Simulation summary

Bi3SbAs2Se3Te6, sheet | revTPSS (remark: doubtful) | E$_{vac}$ − E$_{VBM}$ 5.5 eV
calcium carbide CaC$_2$ (I4/mmm), (001) facet, 15.8 Å film | rVV10 | E$_{vac}$ − E$_{VBM}$ 6.3 eV
AuInSeTe (R3m), (11-20) surface, 6.8 Å film | rev-vdW-DF2 | E$_{vac}$ − E$_{VBM}$ 5.0 eV
CsSrBr3 (Pnma), (100) surface, 8.4 Å film | revPBE+D3(BJ) | E$_{vac}$ − E$_{VBM}$ 6.5 eV
BiSb3Te6 (Cm), sheet, 2 layers | HSEsol | E$_{vac}$ − E$_{VBM}$ 5.0 eV
tin silicide SnSi$_5$ (P3m1), (11-20) facet, 7.9 Å film, hydrogen-capped | HSEsol | E$_{vac}$ − E$_{VBM}$ 5.1 eV
3R-WS$_2$, ultrathin sheet, 2 layers | PBE0@PBE (remark: doubtful) | E$_{vac}$ − E$_{VBM}$ 5.9 eV [experiment: WS2 (R3m): ionisation energy = 5.74 eV (film, 1 layer)]
(001)-oriented baddeleyite-type TaNO surface, 10.3 Å film | DFT (PBE) | E$_{vac}$ − E$_{VBM}$ 6.9 eV
(11-20)-oriented Ga$_3$AlAs$_2$Sb$_2$ surface (P3m1), 6.3 Å film | PBE+D3 | E$_{vac}$ − E$_{VBM}$ 4.9 eV
(0001)-oriented beta-Si$_3$N$_4$ surface, 7.3 Å film | PBE0@PBE | E$_{vac}$ − E$_{VBM}$ 7.1 eV
MgCdCl2Br2 (Cm), sheet, 1 layer | PBEsol+D3(BJ) (remark: doubtful) | E$_{vac}$ − E$_{VBM}$ 7.4 eV
cesium oxide Cs$_2$O (Pnnm), (001) facet, 10.5 Å film | DFT (PBEsol) | E$_{vac}$ − E$_{VBM}$ 1.7 eV
(0001)-oriented beta-Ge$_3$N$_4$ surface, 7.7 Å film | DFT-LDA | E$_{vac}$ − E$_{VBM}$ 6.2 eV
lead cadmium sulfide PbCdS$_2$ (R-3m), (10-10) facet, 5.8 Å film | DFT (PBEsol) | E$_{vac}$ − E$_{VBM}$ 5.1 eV
lautite (CuAsS), (100) facet, 22.9 Å film | DFT (r2SCAN) | E$_{vac}$ − E$_{VBM}$ 4.4 eV
ScAlN2 (P3m1), (11-20) surface, 8.3 Å film | DFT (r2SCAN) | E$_{vac}$ − E$_{VBM}$ 4.4 eV
hafnium titanium oxide HfTiO$_4$ (C2/m), (100) facet, 12.1 Å film | WC | E$_{vac}$ − E$_{VBM}$ 7.4 eV
(10-10)-oriented 2H-SiC surface, 8.0 Å film, hydrogen-capped | HSE06@PBE | E$_{vac}$ − E$_{VBM}$ 5.6 eV
indium sulfide InS (C2/m), ultrathin sheet, 5 layers | PBE+D3(BJ) | E$_{vac}$ − E$_{VBM}$ 5.6 eV
zinc-blende SiGe (F-43m), (110) surface, 7.8 Å film, hydrogen-capped | PBE0@PBE | E$_{vac}$ − E$_{VBM}$ 5.3 eV
GaAl3PSb3 (Cm), (010) surface, 8.5 Å film | DFT (PBEsol) | E$_{vac}$ − E$_{VBM}$ 5.0 eV
(110)-oriented thortveitite-type Sc$_2$Si$_2$O$_7$ surface, 15.2 Å film | DFT-LDA | E$_{vac}$ − E$_{VBM}$ 7.5 eV
zinc selenide ZnSe, (110) facet, 18.3 Å film | DFT-LDA | E$_{vac}$ − E$_{VBM}$ 5.9 eV [experiment: ionisation energy = 6.82 eV ((110) face)]
potassium chloride KCl, (001) facet, 12.5 Å film | hybrid DFT (HSE06) | E$_{vac}$ − E$_{VBM}$ 7.2 eV [experiment: KCl (Fm-3m): ionisation energy = 8.6 eV (slow-electron absorption)]